At the DFT-r2SCAN level, a 2D slab of ordered ZrS0.25Se1.75 shows an ionization energy of 6.01 eV.

According to DFT (LDA), Cs2Pb2Cl3Br3 (Pmmm) has a hole effective mass m_h* harmonically averaged over directions of 0.149 m_e.

At the rSCAN level, CoAgGa (No. 156) (FM) shows a magnetic moment per atom of 0.54 μ_B/atom.

According to HSE06@PBE, Ba2LaRuO6 (No. 2) (pressure: 5 GPa) has a calculated bandgap energy of 2.13 eV.

At the DFT-r2SCAN level, elemental iron (No. 139) ((001) biaxial strain, ε = -0.5%) shows a density of electronic states g(E) within roughly 0.4 eV on either side of the Fermi level of 1.085 states/eV per atom, a largest atomic spin magnetic moment of 2.469 μ_B, a strain energy E_s of 0.376 meV/atom and a mean in-plane stress σ_∥ (positive = tensile) of -1.399 GPa. In experiments on unstrained Fe (γ, Fm-3m), the ordered moment is 0.7 μB (for Fe, neutron diffraction).

At the DFT-PBE level, ordered Ba0.5Sr0.5VS3 (No. 187) shows a density of electronic states g(E) within roughly 0.2 eV on either side of the Fermi level of 0.685 states/eV per atom, a DOS spin polarization near E_F of 81.16 % and a largest atomic spin magnetic moment of 0.851 μ_B.

According to DFT-r2SCAN, Ti2Mn3O8 (No. 64) has a magnetic moment per atom of 0.24 μ_B/atom.

At the DFT-PBEsol level, MoV3O8 (No. 12) (+1.5% equibiaxial strain in (001), other strain components zero) shows a density of electronic states g(E) within roughly 0.4 eV on either side of the Fermi level of 0.604 states/eV per atom, a DOS spin polarization near E_F of 46.17 %, a largest atomic spin magnetic moment of 0.965 μ_B, a strain energy E_s of 6.493 meV/atom and a mean in-plane stress σ_∥ (positive = tensile) of 6.870 GPa.

According to revPBE, Mg4TeSeS2 (Cm) (remark: without LO-TO splitting) has a top zone-centre optical mode of 323 1/cm.

According to DFT-PBEsol, BeTe3 (P-421m) (remark: doubtful: the cell is unstable against strain in DFT) has an aggregate Young's modulus Y (VRH) of 25.58 GPa and a Voigt-Reuss-Hill Poisson ratio ν_VRH of 0.356.

According to DFT-PBE, MoRuSe2Te2 (P2/m) (at 4 GPa) has a calculated bandgap energy of 0.00 eV.

According to optB88-vdW, ordered Mn3Al0.5Ga0.5C (No. 225) (NSP calculation) has a density of electronic states g(E) within roughly 0.2 eV on either side of the Fermi level of 1.856 states/eV per atom.

According to PET-OMAD-S (machine-learned potential), r-boron nitride (remark: doubtful: it includes the strain energy of another functional's geometry) has a heat of formation of -1.36 eV per atom. In the lab, it shows a formation enthalpy of -247.6 kJ/mol (r-BN (rhombohedral), 298 K, derived from measured w-BN to r-BN transformation enthalpy, transformation enthalpy calorimetry).

According to r²SCAN+D4, ordered MgS0.8Se0.2 (No. 160) has a hole effective mass m_h* harmonically averaged over directions of 0.751 m_e.

According to SCAN, BaPbCl6 (R-3m) has an effective mass of electrons of 0.25 m_e.

At the PW91 level, Sc4YInN6 (Pm) shows an effective mass of electrons of 0.26 m_e.

At the PET-MAD-S 1.6 (machine-learned potential) level, ScSbSeTe2 (No. 44) shows a mean atomic volume of 28.9 Å³ per atom.

According to DFT-PBEsol, CrNb3S6 (P6322) (spins ferromagnetic) has a DOS spin polarization near E_F of 48.97 %.

According to DFT-r2SCAN, TiPt2PdSi4 (No. 6) ((001) biaxial strain, ε = -4.5%) has a calculated bandgap energy of 0.00 eV.

According to GFN1-xTB (tight binding), 2H-tungsten(IV) selenide (uniaxial [0001] strain of -1.2%) has a mean atomic volume of 18.7 Å³ per atom. In experiments on unstrained WSe2 (P63/mmc), the volume is 20.26 Å³/atom (diffraction).

According to DFT-PBEsol, K4Au6S5 (No. 157) has a calculated density of 6.032 g/cm^3, a mean nearest-neighbour distance of 2.559 Å, a lattice parameter a of 9.754 Å, a lattice parameter c of 5.007 Å and a mean distance between the K site and its first-shell neighbors of 3.622 Å.

According to PET-OMAD-S (machine-learned potential), Na6CSe (No. 47) has a heat of formation of 0.18 eV per atom.

At the HSEsol level, TiSiS4 (No. 115) shows a calculated direct gap E_g,dir of 2.130 eV.

At the DFT-r2SCAN level, a 2D slab of ZrSSe shows an ionization energy of 6.08 eV.